DFT results

Al$_2$Ga$_3$NSb$_4$ [Imm2, orthorhombic] by PET-OMAD-S (machine-learned potential) → V/N 24 Å³/atom
HfZr4Se10 [R-3m] by PBEsol → V/N 21 Å³/atom
NbO$_5$Ta [P2$_1$/m, monoclinic] by PBEsol → V/N 14 Å³/atom
pyrophanite (MnTiO3) [R-3] by PBE → V/N 11 Å³/atom; vs expt.: volume 10.89 Å³/atom (diffraction)
Ge3Sc2Se3Te3 [C2/m] by PBE → V/N 26 Å³/atom
In3GaSb2As2 [P-4m2] by r2SCAN → V/N 30 Å³/atom
GeO$_2$Pb [Pnma, orthorhombic] by LDA → V/N 16 Å³/atom
Li$_2$PbSn [P4/mmm, tetragonal] by vdW-DF-cx → V/N 21 Å³/atom
CNNb$_2$ [P4/nmm, tetragonal], -2.4% uniaxial strain along [001] by PBE → V/N 11 Å³/atom
orthorhombic perovskite MgO$_3$Ti by r2SCAN → V/N 10 Å³/atom; vs expt.: MgO3Ti (R-3): volume 10.26 Å³/atom (diffraction)
GaN [P6$_3$/mmc, hexagonal] by PBE → V/N 10 Å³/atom; vs expt.: GaN (P63mc): volume 11.52 Å³/atom (diffraction)
RbLuSe2 [R-3m], +3% uniaxial strain along [0001] by SevenNet-0+D3(BJ) (machine-learned potential) → V/N 29 Å³/atom; vs expt.: unstrained RbLuSe2 (R-3m): volume 29.06 Å³/atom (153 K, diffraction)
LaAlO3 [Imma], at 2 GPa by SevenNet-0 (machine-learned potential) → V/N 11 Å³/atom; vs expt.: LaAlO3 (Pm-3m) at ambient pressure: volume 11.11 Å³/atom (diffraction)
C$_2$NbV [Imma, orthorhombic] by PET-OMAD-S (machine-learned potential) → V/N 10 Å³/atom
InScO3 [P63/mmc] by LDA → V/N 12 Å³/atom
CoSi$_2$Sr [I4/mmm, tetragonal], at 4 GPa by MACE-MPA-0 (machine-learned potential) → V/N 19 Å³/atom
O$_4$SiTi [F$\bar{4}$3m, cubic], started as I-4 by PBE+U → V/N 21 Å³/atom
In4Te2SeS [P3m1], -1% biaxial strain in the (0001) plane by PBE+D3(BJ) → V/N 31 Å³/atom
C$_2$SiW [P6$_3$mc, hexagonal], -3% biaxial strain in the (11-20) plane by PBEsol → V/N 11 Å³/atom
Co$_6$Ga$_3$Tm$_2$ [R$\bar{3}$c, rhombohedral] by PBE → V/N 15 Å³/atom
RuCoNi3Al5 [Amm2], -3% uniaxial strain along [010] by PBE → V/N 12 Å³/atom
ordered Sr$_{0.5}$Ca$_{0.5}$TaO$_3$ [Imm2, orthorhombic] by PBEsol → V/N 13 Å³/atom
HgRuP2 [R3m] by PBE → V/N 21 Å³/atom
AlCuCl4 [#10], -1.2% axial strain in the [100] direction by PBE+D4 → V/N 21 Å³/atom; vs expt.: unstrained AlCuCl4 (Pna21): volume 25.06 Å³/atom (293 K, diffraction)